Gd10RuAl3 (P63/mmc): calculated and measured properties

Lattice constant a: calculated: PBE+U 9.688 Å | expt.: 9.59 Å (X-ray diffraction)
Lattice constant c: calculated: PBE+U 9.727 Å | expt.: 9.65 Å (X-ray diffraction)